{"formula": "In2Ga3P4Sb", "sg": "R3m", "case": "(0001) biaxial strain, ε = -1.6%", "xc": "SOGGA", "cell volume per atom [Å³/atom]": 23.0}
{"formula": "Tl2SiCl6", "sg": "Fm-3m", "xc": "MS2", "cell volume per atom [Å³/atom]": 25.4}
{"formula": "NiCN2", "sg": "R-3m", "case": "-1.5% biaxial strain in the (0001) plane", "xc": "GGA-PBEsol", "cell volume per atom [Å³/atom]": 9.1, "experimental value": "unstrained NiCN2 (P63/mmc): volume 9.98 Å³/atom (293 K, diffraction)"}
{"formula": "cesium gold copper arsenide (Cs4AuCuAs2)", "sg": "C2/m", "case": "under an applied pressure of 6 GPa", "xc": "PET-OMat-S (machine-learned potential)", "cell volume per atom [Å³/atom]": 29.5}
{"formula": "L10 CoPt", "sg": "P4/mmm", "case": "-2% uniaxial strain along [001]", "xc": "SevenNet-l3i5 (machine-learned potential)", "cell volume per atom [Å³/atom]": 13.5, "experimental value": "unstrained CoPt (P4/mmm): volume 13.34 Å³/atom (diffraction)"}
{"formula": "titanium zinc nitride (Ti2ZnN)", "sg": "P63/mmc", "xc": "AM05", "cell volume per atom [Å³/atom]": 12.8}
{"formula": "zinc-blende InP", "case": "(110) biaxial strain, ε = -2%", "xc": "CHGNet 0.3.0 (machine-learned potential)", "cell volume per atom [Å³/atom]": 26.2, "experimental value": "unstrained InP (F-43m): volume 25.03 Å³/atom (diffraction)"}
{"formula": "MgTlO6I", "sg": "P312", "xc": "r²SCAN", "cell volume per atom [Å³/atom]": 12.1}
{"formula": "Cr-Pb compound Cr5Pb", "sg": "Cmmm", "xc": "BEEF-vdW", "remark": "doubtful", "cell volume per atom [Å³/atom]": 14.7}
{"formula": "Ta-Pt-Ni compound TaPt2Ni", "sg": "I4/mmm", "xc": "r²SCAN", "cell volume per atom [Å³/atom]": 14.5}
{"formula": "InSeI", "sg": "C2/m", "xc": "PET-OMat-S+D3(BJ) (machine-learned potential)", "cell volume per atom [Å³/atom]": 33.7, "experimental value": "InSeI (I41/a): volume 36.45 Å³/atom (diffraction)"}
{"formula": "Ba4AsBiO", "sg": "I4mm", "xc": "r²SCAN+D3(BJ)-ATM", "cell volume per atom [Å³/atom]": 35.2}
{"formula": "CsRbCaClI3", "sg": "Imm2", "xc": "GGA-PBEsol", "cell volume per atom [Å³/atom]": 43.3}
{"formula": "B1 SrO", "case": "uniaxial strain ∥ [110]: +0.5%", "xc": "SG4", "cell volume per atom [Å³/atom]": 17.0, "experimental value": "unstrained SrO (Fm-3m): volume 17.18 Å³/atom (diffraction)"}
{"formula": "SnSiGe2", "sg": "P3m1", "case": "at 3 GPa", "xc": "GFN1-xTB (tight binding)", "cell volume per atom [Å³/atom]": 24.5}
{"formula": "D03 Ta3W", "sg": "Fm-3m", "xc": "GGA-PBEsol", "cell volume per atom [Å³/atom]": 17.1}
{"formula": "cobalt gallium germanide (Co3Ga2Ge2)", "sg": "Immm", "xc": "HSE03", "cell volume per atom [Å³/atom]": 12.8}
{"formula": "Li2Nb2Se3S", "sg": "P3m1", "case": "uniaxial strain ∥ [11-20]: +1.5%", "xc": "GGA-PBEsol", "cell volume per atom [Å³/atom]": 17.2}
{"formula": "Cd2Mg2STe3", "sg": "Pmm2", "xc": "PET-OMAD-S (machine-learned potential)", "cell volume per atom [Å³/atom]": 30.9}
{"formula": "calcium aluminum carbide (CaAl2C2)", "sg": "P-3m1", "xc": "r²SCAN+D4", "cell volume per atom [Å³/atom]": 12.9}
{"formula": "Ag2GaBSSe3", "sg": "P1", "case": "(001) biaxial strain, ε = -1%", "xc": "r²SCAN", "cell volume per atom [Å³/atom]": 20.9}
{"formula": "Si3GeS4Se4", "sg": "P1", "xc": "GGA-PBEsol", "cell volume per atom [Å³/atom]": 24.1}
{"formula": "CaMnSi2O6", "sg": "R-3", "xc": "HSE", "cell volume per atom [Å³/atom]": 12.8, "experimental value": "CaMnSi2O6 (C2/c): volume 11.65 Å³/atom (diffraction)"}
{"formula": "ZnHgSeTe", "sg": "P3m1", "xc": "Stillinger-Weber (force field)", "cell volume per atom [Å³/atom]": 27.9}
{"formula": "In3GaSb4", "sg": "Pmm2", "xc": "r²SCAN+D4", "cell volume per atom [Å³/atom]": 33.1}
{"formula": "ordered Zn0.75Hg0.25Se", "sg": "P-43m", "xc": "DFT-LDA", "cell volume per atom [Å³/atom]": 22.9}
{"formula": "In2Al2PAs3", "sg": "P3m1", "xc": "PET-MAD-S 1.6 (machine-learned potential)", "cell volume per atom [Å³/atom]": 24.9}
{"formula": "cesium cadmium bromide (Cs2CdBr)", "sg": "Cmcm", "xc": "HSE", "cell volume per atom [Å³/atom]": 54.8}
{"formula": "Ge2Pb7C", "sg": "R3m", "xc": "GGA-PBEsol", "cell volume per atom [Å³/atom]": 32.4}
{"formula": "Ta-Os-Rh compound TaOsRh2", "sg": "C2/m", "xc": "PET-OMAD-S (machine-learned potential)", "cell volume per atom [Å³/atom]": 14.3}
{"formula": "Ga2Al2P3N", "sg": "P3m1", "xc": "GFN1-xTB (tight binding)", "cell volume per atom [Å³/atom]": 19.8}
{"formula": "strontium aluminum telluride (SrAl2Te4)", "sg": "I422", "xc": "GGA-PBEsol", "cell volume per atom [Å³/atom]": 31.9}